compound, symmetry, system, expt., theory, remark, result
IrTiSi2, P21/m, +1% (001) biaxial strain, -, r2SCAN, -, volume per atom 14.3 Å3/atom
Ca2Pd2Ge, Fdd2, -0.5% biaxial strain in the (100) plane, -, CHGNet 0.3.0 (machine-learned potential), -, volume per atom 21.7 Å3/atom
SnPbI4, P2/m, -, -, rev-vdW-DF2, -, E_f -0.87 eV per atom
Sc2GeSiO7, Cm, "+1.6% biaxial strain in the (001) plane, other dimensions held", -, PBEsol, -, strain-induced change in total energy 5.953 meV per atom; average in-plane stress (tensile positive) 4.905 GPa
SnNbC2, P-4m2, -, -, PBE+SOC, -, Fermi-level density of states 0.527 states/eV per atom; ⟨vF⟩ 4.189 10⁵ m/s
MgSnO3 (magnesium metastannate), Pm-3m, -, -, PBE0@PBE, -, calculated direct band gap 4.415 eV
rocksalt titanium mononitride, Fm-3m, -, volume = 9.49 Å³/atom (diffraction), PBE, -, volume per atom 9.6 Å3/atom
CuI (copper iodide), -, "sheet, in-plane uniaxial ε = +3%, ⊥ shortest lattice translation, other dimensions kept constant", -, HSEsol, -, calculated direct band gap 3.351 eV
Ti3NbO8, Pmm2, +2.25% [010]/[100] shear strain, -, PBEsol, -, calculated energy gap 0.00 eV
berlinite (aluminium phosphate), -, -0.8% (11-20) biaxial strain, "unstrained AlPO4 (P3221): volume = 12.88 Å³/atom (298 K, diffraction)", PBE, -, volume per atom 13.5 Å3/atom
Ga2InSb3, I-4m2, +1.2% (100) biaxial strain, -, PET-OMAD-S+D3(BJ) (machine-learned potential), -, frequency of the lowest Γ-point optical mode (negative values denote imaginary frequencies) 39.34 cm⁻¹
InAl2GaSe6, -, "sheet, +1.2% biaxial strain in its plane", -, PBE, doubtful, ionization energy 5.88 eV